Simulation summary

crystal & space group & theory & result & experiment \\
\hline
Sn3S4 & C2/m & Boltzmann equation in r2SCAN+rVV10 & relative coherence contribution to the lattice thermal conductivity at 300 K (BTE, r2SCAN) 13.65 %; highest-to-lowest directional ratio of lattice thermal conductivity κ_l at 300 K obtained by solving the BTE with r2SCAN force constants 3.85; smallest principal value of the lattice thermal conductivity tensor at 300 K from the Boltzmann transport equation with r²SCAN 0.57 W/m-K; average frequency-normalised phonon linewidth at 300 K (Boltzmann transport, r2SCAN) 5.11 %; κ_l,avg (300 K, phonon BTE, r2SCAN) 1.33 W/m-K & - \\
monoclinic YTiO3F & C2/m & Boltzmann equation in r2SCAN & relative coherence contribution to the lattice thermal conductivity at 300 K (BTE, r2SCAN) 11.00 %; highest-to-lowest directional ratio of lattice thermal conductivity κ_l at 300 K obtained by solving the BTE with r2SCAN force constants 2.49; smallest principal value of the lattice thermal conductivity tensor at 300 K from the Boltzmann transport equation with r²SCAN 2.45 W/m-K; average frequency-normalised phonon linewidth at 300 K (Boltzmann transport, r2SCAN) 3.10 %; Tr(κ_L)/3 (r2SCAN, T = 300 K) 4.2 W/m-K & - \\
cubic NbFeSb & F-43m & Boltzmann equation in r2SCAN & relative coherence contribution to the lattice thermal conductivity at 300 K (BTE, r2SCAN) 0.44 %; highest-to-lowest directional ratio of lattice thermal conductivity κ_l at 300 K obtained by solving the BTE with r2SCAN force constants 1.00; smallest principal value of the lattice thermal conductivity tensor at 300 K from the Boltzmann transport equation with r²SCAN 30.50 W/m-K; average frequency-normalised phonon linewidth at 300 K (Boltzmann transport, r2SCAN) 0.48 %; κ_l,avg (300 K, phonon BTE, r2SCAN) 30.50 W/m-K & thermal conductivity = 17 W/(m K) (polycrystal, 295 K) \\
orthorhombic ScGeSbTe4 & Pnma & Boltzmann equation in r2SCAN+rVV10 & relative coherence contribution to the lattice thermal conductivity at 300 K (BTE, r2SCAN) 9.00 %; highest-to-lowest directional ratio of lattice thermal conductivity κ_l at 300 K obtained by solving the BTE with r2SCAN force constants 6.36; smallest principal value of the lattice thermal conductivity tensor at 300 K from the Boltzmann transport equation with r²SCAN 0.35 W/m-K; average frequency-normalised phonon linewidth at 300 K (Boltzmann transport, r2SCAN) 2.00 %; κ_l,avg (300 K, phonon BTE, r2SCAN) 1.00 W/m-K & - \\
Ca2TaNbO4F2 & Ima2 & Boltzmann equation in r2SCAN & relative coherence contribution to the lattice thermal conductivity at 300 K (BTE, r2SCAN) 3.01 %; lattice thermal conductivity anisotropy κ_max/κ_min at 300 K (r2SCAN) 5; smallest principal value of the lattice thermal conductivity tensor at 300 K calculated with the r²SCAN functional 3.71 W/m-K; mode-averaged phonon linewidth normalized by frequency at 300 K with the r2SCAN meta-GGA 0.9 %; κ_l,avg (300 K, phonon BTE, r2SCAN) 12.81 W/m-K & - \\
Pr2O2S & P63/mmc & Boltzmann equation in r2SCAN+rVV10 & relative coherence contribution to the lattice thermal conductivity at 300 K (BTE, r2SCAN) 1.00 %; highest-to-lowest directional ratio of lattice thermal conductivity κ_l at 300 K obtained by solving the BTE with r2SCAN force constants 1.52; smallest principal value of the lattice thermal conductivity tensor at 300 K from the Boltzmann transport equation with r²SCAN 10.99 W/m-K; average frequency-normalised phonon linewidth at 300 K (Boltzmann transport, r2SCAN) 1.00 %; average lattice thermal conductivity at 300 K (r2SCAN+rVV10) 14.8 W/m-K & - \\
rhombohedral Sc3GaO6 & R-3 & Boltzmann equation in r2SCAN & relative coherence contribution to the lattice thermal conductivity at 300 K (BTE, r2SCAN) 6.36 %; highest-to-lowest directional ratio of lattice thermal conductivity κ_l at 300 K obtained by solving the BTE with r2SCAN force constants 1.09; smallest principal value of the lattice thermal conductivity tensor at 300 K from the Boltzmann transport equation with r²SCAN 12.03 W/m-K; average frequency-normalised phonon linewidth at 300 K (Boltzmann transport, r2SCAN) 1.53 %; Tr(κ_L)/3 (r2SCAN, T = 300 K) 12.73 W/m-K & - \\
CuAu-ordered CuInS2 & P-4m2 & Boltzmann equation in r2SCAN & relative coherence contribution to the lattice thermal conductivity at 300 K (BTE, r2SCAN) 0.68 %; highest-to-lowest directional ratio of lattice thermal conductivity κ_l at 300 K obtained by solving the BTE with r2SCAN force constants 1.17; smallest principal value of the lattice thermal conductivity tensor at 300 K from the Boltzmann transport equation with r²SCAN 8.54 W/m-K; average frequency-normalised phonon linewidth at 300 K (Boltzmann transport, r2SCAN) 1.80 %; κ_l,avg (300 K, phonon BTE, r2SCAN) 9.52 W/m-K & CuInS2 (chalcopyrite, I-42d): thermal conductivity = 3.7 W/(m K) \\
orthorhombic Ti3GeO8 & C222 & Boltzmann equation in r2SCAN & relative coherence contribution to the lattice thermal conductivity at 300 K (BTE, r2SCAN) 6.88 %; highest-to-lowest directional ratio of lattice thermal conductivity κ_l at 300 K obtained by solving the BTE with r2SCAN force constants 1.45; smallest principal value of the lattice thermal conductivity tensor at 300 K from the Boltzmann transport equation with r²SCAN 8.87 W/m-K; average frequency-normalised phonon linewidth at 300 K (Boltzmann transport, r2SCAN) 2.56 %; Tr(κ_L)/3 (r2SCAN, T = 300 K) 11.5 W/m-K & - \\
rhombohedral BiInSe3 & R3m & Boltzmann equation in r2SCAN+rVV10 & relative coherence contribution to the lattice thermal conductivity at 300 K (BTE, r2SCAN) 13.11 %; highest-to-lowest directional ratio of lattice thermal conductivity κ_l at 300 K obtained by solving the BTE with r2SCAN force constants 2.62; smallest principal value of the lattice thermal conductivity tensor at 300 K from the Boltzmann transport equation with r²SCAN 0.47 W/m-K; average frequency-normalised phonon linewidth at 300 K (Boltzmann transport, r2SCAN) 4.99 %; κ_l,avg (300 K, phonon BTE, r2SCAN) 0.97 W/m-K & - \\
3C-SiC & F-43m & Boltzmann equation in r2SCAN & relative coherence contribution to the lattice thermal conductivity at 300 K (BTE, r2SCAN) 0.66 %; highest-to-lowest directional ratio of lattice thermal conductivity κ_l at 300 K obtained by solving the BTE with r2SCAN force constants 1.00; smallest principal value of the lattice thermal conductivity tensor at 300 K from the Boltzmann transport equation with r²SCAN 491.53 W/m-K; average frequency-normalised phonon linewidth at 300 K (Boltzmann transport, r2SCAN) 0.13 %; Tr(κ_L)/3 (r2SCAN, T = 300 K) 491.5 W/m-K & thermal conductivity = 4.9 W/(cm K) (β) \\
alpha-MoO3 & Pnma & Boltzmann equation in r2SCAN+D4 & relative coherence contribution to the lattice thermal conductivity at 300 K (BTE, r2SCAN) 3.85 %; κ_l,avg (300 K, phonon BTE, r2SCAN) 7.57 W/m-K; r2SCAN+vdW average phonon linewidth-to-frequency ratio at 300 K 2.1 %; lowest directional κ_L at 300 K (r2SCAN+vdW) 2.11 W/m-K; highest-to-lowest directional ratio of lattice thermal conductivity κ_l at 300 K obtained by solving the BTE with r2SCAN force constants 5.36 & - \\
orthorhombic Gd2TiO5 & Pnma & Boltzmann equation in r2SCAN & relative coherence contribution to the lattice thermal conductivity at 300 K (BTE, r2SCAN) 8.00 %; average frequency-normalised phonon linewidth at 300 K (Boltzmann transport, r2SCAN) 2.20 % & - \\
rhombohedral Y6WO12 & R-3 & Boltzmann equation in r2SCAN & relative coherence contribution to the lattice thermal conductivity at 300 K (BTE, r2SCAN) 11.86 %; lattice thermal conductivity anisotropy κ_max/κ_min at 300 K (r2SCAN) 1.3; smallest principal value of the lattice thermal conductivity tensor at 300 K calculated with the r²SCAN functional 4.06 W/m-K; mode-averaged phonon linewidth normalized by frequency at 300 K with the r2SCAN meta-GGA 2.5 %; κ_l,avg (300 K, phonon BTE, r2SCAN) 4.51 W/m-K & - \\
Ga2GeTe & I-42d & Boltzmann equation in r2SCAN+rVV10 & relative coherence contribution to the lattice thermal conductivity at 300 K (BTE, r2SCAN) 1.45 %; highest-to-lowest directional ratio of lattice thermal conductivity κ_l at 300 K obtained by solving the BTE with r2SCAN force constants 1.16; smallest principal value of the lattice thermal conductivity tensor at 300 K from the Boltzmann transport equation with r²SCAN 9.56 W/m-K; average frequency-normalised phonon linewidth at 300 K (Boltzmann transport, r2SCAN) 0.90 %; average lattice thermal conductivity at 300 K (r2SCAN+rVV10) 10.6 W/m-K & - \\
GdAlO3 perovskite & Pnma & Boltzmann equation in r2SCAN & relative coherence contribution to the lattice thermal conductivity at 300 K (BTE, r2SCAN) 6.55 %; average frequency-normalised phonon linewidth at 300 K (Boltzmann transport, r2SCAN) 1.77 % & - \\
trigonal SrSiTeO6 & P312 & Boltzmann equation in r2SCAN & relative coherence contribution to the lattice thermal conductivity at 300 K (BTE, r2SCAN) 1.59 %; highest-to-lowest directional ratio of lattice thermal conductivity κ_l at 300 K obtained by solving the BTE with r2SCAN force constants 2.06; smallest principal value of the lattice thermal conductivity tensor at 300 K from the Boltzmann transport equation with r²SCAN 6.29 W/m-K; average frequency-normalised phonon linewidth at 300 K (Boltzmann transport, r2SCAN) 0.94 %; Tr(κ_L)/3 (r2SCAN, T = 300 K) 10.74 W/m-K & - \\
orthorhombic GeTe & Pnma & Boltzmann equation in r2SCAN+D4 & relative coherence contribution to the lattice thermal conductivity at 300 K (BTE, r2SCAN) 2.02 %; κ_l,avg (300 K, phonon BTE, r2SCAN) 3.02 W/m-K; r2SCAN+vdW average phonon linewidth-to-frequency ratio at 300 K 1.1 %; lowest directional κ_L at 300 K (r2SCAN+vdW) 0.87 W/m-K; highest-to-lowest directional ratio of lattice thermal conductivity κ_l at 300 K obtained by solving the BTE with r2SCAN force constants 6.83 & GeTe (R3m): thermal conductivity = 7 W/(m K) (300 K) \\
rhombohedral W4Mo3Te6S8 & R3 & Boltzmann equation in r2SCAN+rVV10 & relative coherence contribution to the lattice thermal conductivity at 300 K (BTE, r2SCAN) 0.47 %; highest-to-lowest directional ratio of lattice thermal conductivity κ_l at 300 K obtained by solving the BTE with r2SCAN force constants 10.01; smallest principal value of the lattice thermal conductivity tensor at 300 K from the Boltzmann transport equation with r²SCAN 2.36 W/m-K; average frequency-normalised phonon linewidth at 300 K (Boltzmann transport, r2SCAN) 0.29 %; average lattice thermal conductivity at 300 K (r2SCAN+rVV10) 16.5 W/m-K & - \\
trigonal InGeSe3 & P-31m & Boltzmann equation in r2SCAN+rVV10 & relative coherence contribution to the lattice thermal conductivity at 300 K (BTE, r2SCAN) 4.00 %; ratio of the largest to the smallest principal lattice thermal conductivity at 300 K in r2SCAN with van der Waals interactions 3.6; r2SCAN+vdW average phonon linewidth-to-frequency ratio at 300 K 1.9 %; κ_l,avg (300 K, phonon BTE, r2SCAN) 3.43 W/m-K & - \\
tetragonal AgMg2AlSe4 & I-42m & Boltzmann equation in r2SCAN+rVV10 & relative coherence contribution to the lattice thermal conductivity at 300 K (BTE, r2SCAN) 3.99 %; highest-to-lowest directional ratio of lattice thermal conductivity κ_l at 300 K obtained by solving the BTE with r2SCAN force constants 1.02; smallest principal value of the lattice thermal conductivity tensor at 300 K from the Boltzmann transport equation with r²SCAN 2.50 W/m-K; average frequency-normalised phonon linewidth at 300 K (Boltzmann transport, r2SCAN) 2.01 %; κ_l,avg (300 K, phonon BTE, r2SCAN) 2.53 W/m-K; average lattice thermal conductivity at 300 K for a grain size of 20 nm (r2SCAN+rVV10) 0.990 W/m-K & - \\
tetragonal MgZnSe2 & P-4m2 & Boltzmann equation in r2SCAN+rVV10 & relative coherence contribution to the lattice thermal conductivity at 300 K (BTE, r2SCAN) 0.00 %; highest-to-lowest directional ratio of lattice thermal conductivity κ_l at 300 K obtained by solving the BTE with r2SCAN force constants 1.13; smallest principal value of the lattice thermal conductivity tensor at 300 K from the Boltzmann transport equation with r²SCAN 13.99 W/m-K; average frequency-normalised phonon linewidth at 300 K (Boltzmann transport, r2SCAN) 0.70 %; κ_l,avg (300 K, phonon BTE, r2SCAN) 15.25 W/m-K; average lattice thermal conductivity at 300 K for a grain size of 20 nm (r2SCAN+rVV10) 3.8 W/m-K & - \\
tetragonal CaLa2Te4 & I-42d & Boltzmann equation in r2SCAN+rVV10 & relative coherence contribution to the lattice thermal conductivity at 300 K (BTE, r2SCAN) 18.98 %; highest-to-lowest directional ratio of lattice thermal conductivity κ_l at 300 K obtained by solving the BTE with r2SCAN force constants 1.03; smallest principal value of the lattice thermal conductivity tensor at 300 K from the Boltzmann transport equation with r²SCAN 0.98 W/m-K; average frequency-normalised phonon linewidth at 300 K (Boltzmann transport, r2SCAN) 2.33 %; κ_l,avg (300 K, phonon BTE, r2SCAN) 0.99 W/m-K & - \\
orthorhombic K5Na2LiSi8 & P2_12_12_1 & Boltzmann equation in r2SCAN & relative coherence contribution to the lattice thermal conductivity at 300 K (BTE, r2SCAN) 58.00 %; highest-to-lowest directional ratio of lattice thermal conductivity κ_l at 300 K obtained by solving the BTE with r2SCAN force constants 1.14; smallest principal value of the lattice thermal conductivity tensor at 300 K from the Boltzmann transport equation with r²SCAN 0.47 W/m-K; average frequency-normalised phonon linewidth at 300 K (Boltzmann transport, r2SCAN) 5.20 %; Tr(κ_L)/3 (r2SCAN, T = 300 K) 0.50 W/m-K & - \\